At the LDA level, the (11-20) Zn2MgN2 surface [P-3m1] (8.3 Å thick film) (remark: doubtful: it includes the strain energy of another functional's geometry) shows a γ_surf of 2.0 J m⁻². According to HSE06, a neutral gold antisite on the scandium site (Au(Sc)) in Al3AuSc2 [R-3m] (24-site supercell, all Δμ = 0 relative to the elemental phases) (remark: doubtful: it includes the strain energy of another functional's geometry) has a formation energy E_f of 1.2 eV. According to N12, BiNbO4 [P-1] has a computed max. energy gap near EF of 2.548 eV and a computed E_gap (HOMO-LUMO) of 2.548 eV. When BiNbO4 (P-1) is measured, the band gap is 3.36 eV (powder, diffuse reflectance). According to r2SCAN, selenium-site arsenic (As(Se)) (next to 1 Cu and 2 Sb) in Cu2BaSb2Se6 [P-1] (1/18 substitution) has a substitutional energy of 1.3 eV. According to PBEsol+DMFT, Cr2MnTeO8 [Cmmm] (remark: not the ground state) has a largest paramagnetic-state d-shell local moment at long times of 2.969 Bohr magnetons and a maximum instantaneous local moment of a d shell of 3.120 Bohr magnetons. According to r2SCAN, zinc-site copper (Cu(Zn)) in ZnRa2TeO6 [Fm-3m] (1/4 substitution) has a computed max. energy gap near EF of 0.668 eV and a computed E_gap (HOMO-LUMO) of 0.000 eV. According to PBEsol, FeGe [Pm-3m] has a longitudinal sound speed in the polycrystalline material of 5.665 km s⁻¹, an aggregate shear-wave velocity VS of 2.559 km s⁻¹ and an elastic Debye temperature θD of 378.0 K. Experimentally, FeGe (cubic B20, P213) has a Debye temperature of 390 K (single crystal, calorimetric, low-temperature specific heat). According to LDA, a neutral W vacancy (site 3 of 3) in NbW3S5Se3 [P3m1] (36-atom cell) has an average DOS within approximately ±0.4 eV of the Fermi level of 0.385 states/eV per atom. At the MACE-MPA-0 (machine-learned potential) level, the (100) Mo4V3 surface [I4/mmm] (7.6 Å thick film) shows a γ_surf of 3.4 J m⁻². At the PBEsol level, lithium monophosphide [P21/c] shows a V/N of 15 Å³ per atom. When LiP (P21/c) is measured, the volume is 15.58 Å³/atom (diffraction). According to HSE06, the (100) surface of Nb8Mn [I4/mmm] (19.3 Å film) has an average DOS within approximately ±0.2 eV of the Fermi level of 0.834 states/eV per atom. According to HSE06, a neutral nitrogen vacancy (V(N)) (site 3 of 3) in Ti8N4O [P-4m2] (26-site supercell, all Δμ = 0 relative to the elemental phases) (remark: doubtful: it includes the strain energy of another functional's geometry) has a formation energy E_f of 4.0 eV.